Calculated properties

rhombohedral Li2Se6SnW (R3) was studied in PET-OMat-S (machine-learned potential), where its mean atomic volume equals 25.7 Å³/atom. Within DFT (PBEsol), trigonal AlGa2N3 (P3m1) (P3m1 ordering, 33% unlike pairs) is found to have a mean atomic volume of 11.1 Å³/atom. Within PET-OMat-S (machine-learned potential), Al2NP (P3m1) is found to have a mean atomic volume of 15.3 Å³/atom. Within DFT (PBE), WMoN2 (P3m1) (+1.5% uniaxial strain along [0001]) is found to have a mean atomic volume of 11.9 Å³/atom. monoclinic O4SiTi (C2) ((001) plane strained biaxially by +1.5%) was studied in rigid-ion Morse (force field), where its mean atomic volume equals 20.4 Å³/atom. Within DFT (r2SCAN), rhombohedral CoNiSi4 (R-3m) ((0001) plane strained biaxially by +2%) is found to have a mean atomic volume of 13.0 Å³/atom. Within DFT (r2SCAN), tetragonal GeSb2Se4 (I-4m2) (at 1.5 GPa) is found to have a mean atomic volume of 25.5 Å³/atom. Within DFT (PBE), TiW2VSi4 (Pmm2) is found to have a mean atomic volume of 14.6 Å³/atom. orthorhombic CGe2Si3 (Imm2) ((001) plane strained biaxially by +1.5%) was studied in GFN1-xTB (tight binding), where its mean atomic volume equals 18.5 Å³/atom. ideal beta-cristobalite GeO2 was studied in DFT (PBEsol), where its mean atomic volume equals 20.8 Å³/atom. As measured, GeO2 (P42/mnm) has a volume of 9.22 Å³/atom (diffraction). orthorhombic Co2Fe2MnNi7 (Pmmm) was studied in MACE-MPA-0 (machine-learned potential), where its mean atomic volume equals 11.3 Å³/atom. Within rigid-ion Morse (force field), orthorhombic GeO8SiSn2 (Pmmm) ([100] axis strained uniaxially by +1%) is found to have a mean atomic volume of 10.5 Å³/atom. Sc2Ge2Te5 (P3m1) (P3m1 order with 36% unlike pairs) was studied in rev-vdW-DF2, where its mean atomic volume equals 28.6 Å³/atom. Within PET-OMAD-S (machine-learned potential), rock-salt LaN (Fm-3m) is found to have a mean atomic volume of 18.5 Å³/atom. Experimentally, LaN (Fm-3m) has a volume of 18.30 Å³/atom (diffraction). Zr3TiO8 (P-4m2) (at 4 GPa) was studied in rigid-ion Morse (force field) (remark: doubtful), where its mean atomic volume equals 10.6 Å³/atom. Ru3Ge (Pm-3m) was studied in PET-OMat-S (machine-learned potential), where its mean atomic volume equals 14.2 Å³/atom.